## MgCd2Te3 (Cc), +1% uniaxial strain along [010]
EV93 results
effective mass of electrons: 0.15 mₑ

## HgAsP (P3m1)
PBEsol results
formation enthalpy: 0.09 eV atom⁻¹

## Sn2H2Cl4 (P21/c), at 2 GPa
DD-RSH-CAM results
calculated E_g (direct): 5.326 eV

## orthorhombic SiSe2 (Ibam), +1.5% biaxial strain in the (001) plane
r2SCAN+D3(BJ) results
lattice constant a: 6.033 angstrom
unit-cell parameter b: 9.813 angstrom
lattice constant c: 5.836 angstrom
ρ_calc: 3.576 g/cm³
avg. NN distance r_NN: 2.281 angstrom
minimum distance from Si to its nearest neighbors: 2.281 angstrom
measured: SiSe2 (Ibam): a = 6.003 Å (quoted from Pearson's Handbook, on the paper's own axes); unstrained SiSe2 (Ibam): density = 3.65 g/cm³

## AgSO3 (silver dithionate) (P21/m)
evGW0@PBEsol results
calculated E_g (direct): 3.165 eV

## monoclinic FeNbO4 (P2/c), -2% biaxial strain in the (001) plane
r2SCAN results
calculated band gap: 1.19 eV
measured: unstrained FeNbO4 (monoclinic, P2/c): optical gap = 2.04 eV (powder, diffuse reflectance)

## Ir4CuAuZn6 (P2/m)
PBEsol results
calculated band gap: 0.00 eV

## TlCu2InCl6 (R-3), -1.5% uniaxial strain along [11-20]
HSE06 results
volume per atom: 28.5 A^3/atom

## La6BiSbO6 (Cm)
optPBE-vdW results
calculated E_g (direct): 0.756 eV

## Mg6TeSe5 (C2/m)
PBEsol results
transverse acoustic velocity v_T in polycrystalline form: 3.074 km s⁻¹
Debye characteristic temperature from elastic data: 366.4 K

## Pd2As (Cmc21), -3.6% biaxial strain in the (001) plane
PBEsol results
volume per atom: 14.7 A^3/atom
measured: unstrained Pd2As (Cmc21): volume = 14.98 Å³/atom (diffraction)

## Sc6O6SeS2 (P-31m)
r2SCAN results
ρ_calc: 4.057 g/cm³
avg. NN distance r_NN: 2.231 angstrom
lattice constant a: 6.162 angstrom
lattice constant c: 6.334 angstrom
⟨d_NN⟩ (Sc site, 4-fold coordination): 2.127 angstrom

## AuIn2SnBi (P3m1), +3% biaxial strain in the (0001) plane
PBEsol results
remark: doubtful
E_strained − E_unstrained: 8.020 meV atom⁻¹

## Zr5Au3 (P4/mmm)
r2SCAN results
volume per atom: 20.8 A^3/atom

## Ir3Sn4 (C2/m), -2.4% uniaxial strain along [100]
PBEsol results
lattice constant a: 12.18 angstrom
unit-cell parameter b: 4.218 angstrom
lattice constant c: 5.557 angstrom
ρ_calc: 12.70 g/cm³
avg. NN distance r_NN: 2.655 angstrom
minimum distance from Sn to its nearest neighbors: 2.607 angstrom

## CaBiSe2F (P4/nmm)
SevenNet-l3i5 (machine-learned potential) results
compression modulus: 46 GPa

## Li5PTe (P4/mmm)
r2SCAN results
volume per atom: 17.3 A^3/atom

## Sr2AgBi (P4/mmm), started as P4/mmm (form 1)
N12 results
lowest ω_opt(Γ) (< 0 if imaginary): 64.17 cm⁻¹

## Pb2VMo2Se10 (P-3m1)
MS-B86bl results
magnetic moment: 0.08 μ_B/atom

## CsAlS2 (C2/c)
evGW0@r2SCAN results
calculated band gap: 5.63 eV

## Hf3V2In3 (Immm)
PBEsol results
Debye characteristic temperature from elastic data: 235.4 K

## Cu2ZnSnS4 (copper zinc tin sulphide) (I-4)
r2SCANh results
volume per atom: 19.8 A^3/atom
measured: volume = 20.02 Å³/atom (293 K, diffraction)

## Zr2Co3NiSi4 (P-4m2)
PET-OMat-S (machine-learned potential) results
shear modulus (VRH average): 88.92 GPa
Hill-averaged Young's modulus: 227.2 GPa
elastic stiffness constant C11: 265.0 GPa
elastic stiffness constant C12: 115.5 GPa
elastic stiffness constant C13: 123.0 GPa
elastic stiffness constant C33: 278.6 GPa

## Ti3VO8 (C222), -2.25% biaxial strain in the (100) plane
PBEsol results
magnetic moment: 0.08 μ_B/atom

## NbSnAs (P4/nmm)
PBEsol+DMFT results
max. long-lived d moment (PM state): 0.047 μ_B
largest instantaneous d-shell magnetic moment: 1.735 μ_B
mass enhancement m*/m: 1.087

## Sn3GeSi8 (Cm)
r2SCAN results
minimum distance from Sn to its nearest neighbors: 2.509 angstrom
longest Sn–X distance (X = first-shell neighbor): 2.727 angstrom

## CoRhNiAg (Cmm2)
r2SCAN results
electronic density of states near the Fermi level (within about 0.2 eV): 0.958 states/eV per atom
Fermi-surface average of v_F: 3.328 10⁵ m/s
spin polarisation near the Fermi level: -63.99 %
maximum local spin moment: 2.027 μ_B

## fcc Ir (Fm-3m), -1.5% biaxial strain in the (110) plane
PBEsol results
electronic density of states near the Fermi level (within about 0.2 eV): 0.870 states/eV per atom
Fermi-surface average of v_F: 8.155 10⁵ m/s
E_strained − E_unstrained: 17.34 meV atom⁻¹
mean in-plane stress σ_∥ (positive = tensile): -13.53 GPa

## TaSiGe (P3112), -0.8% uniaxial strain along [0001]
HSE03 results
volume per atom: 15.1 A^3/atom

## K2GeClBr5 (I4mm)
PET-OMat-S (machine-learned potential) results
volume per atom: 32.7 A^3/atom

## Fe2CrCSn (P4/mmm)
MACE-MPA-0 (machine-learned potential) results
formation enthalpy: 0.04 eV atom⁻¹

## Cs2N3Cl (P4/mbm)
PBEsol+D3(BJ) results
effective mass of electrons: 0.87 mₑ